r²SCAN+rVV10 gives trigonal Cs$_{2}$PoO$_{3}$ (P$\bar{3}$) a m$_{e}$* (∥ ab) of 1.0 m_0 and an electron effective mass along c of 1.7 m_0.
r2SCAN meta-GGA gives tetragonal Ti$_{2}$Mn$_{2}$CoRhGe$_{2}$ (P$\bar{4}$m2) a hull distance of 170 meV atom⁻¹, a cohesive energy per atom of 4.64 eV per atom and a crystal density of 8.47 g cm⁻³.
r²SCAN+rVV10 gives the 121Sb Mössbauer spectrum of orthorhombic Ag$_{3}$SbCl$_{8}$ (C222) a Sb isomer shift δ (vs. InSb) of 3.89 mm/s, a quadrupole coupling eQV_zz at the Sb site of 2.48 mm/s, a principal component of the electric field gradient at the antimony site of -5.66 ×10²¹ V/m² and an asymmetry parameter η of the Sb EFG tensor of 0.05.
r2SCAN meta-GGA gives monoclinic Tl3Sc2US6 (C2/m, no. 12) an average QTAIM atomic volume of Tl of 29.2 Å3, an average QTAIM atomic volume of Sc of 10.5 Å3, an average QTAIM atomic volume of U of 20.6 Å3 and an average QTAIM atomic volume of S of 28.0 Å3.
r²SCAN+U predicts that rhombohedral Ba$_{6}$Mn$_{5}$O$_{15}$ (R32) has a valence-band separation E$_{v1}$ − E$_{v2}$ within the VBM spin channel of 0.00 eV.
r2SCAN meta-GGA gives hexagonal Nb$_{4}$AuC$_{2}$O (P$\bar{6}$m2) a L* (CIELAB colour) of 79, a colour parameter a* of 1, a CIE b* of 5 and a colour coordinate C* (CIELAB) of 5.
r2SCAN meta-GGA gives tetragonal BaMgGa (P4/nmm) a minimum Mg–Ga interatomic distance of 2.87 Å and a minimum Ba–Ga interatomic distance of 3.56 Å.
r2SCAN meta-GGA gives tetragonal Fe$_{2}$AuAl (I4/mmm) a volume per atom of 13.8 Å³/atom.
r²SCAN+rVV10 predicts that SbPS4 (C2221) has a volume per atom of 25.6 Å³/atom. Experiment gives SbPS4 (P-1) a volume of 25.58 Å³/atom (293 K, diffraction).
r2SCAN meta-GGA gives monoclinic Hf$_{3}$Al$_{7}$ (C2/m) a L* (CIELAB colour) of 80, a colour parameter a* of -2, a CIE b* of 2 and a colour coordinate C* (CIELAB) of 3.
r2SCAN meta-GGA predicts that cubic Fr$_{2}$NaScF$_{6}$ (Fm$\bar{3}$m) has a Bader partial charge averaged over Fr sites of 0.93 e, a Bader partial charge averaged over Na sites of 0.92 e, a Bader partial charge averaged over Sc sites of 2.23 e and a Bader partial charge averaged over F sites of -0.84 e.
r²SCAN+rVV10 gives monoclinic KCuPaSe$_{4}$ (P2$_{1}$/m) a g(E$_{F}$) of 0.12 per eV per atom.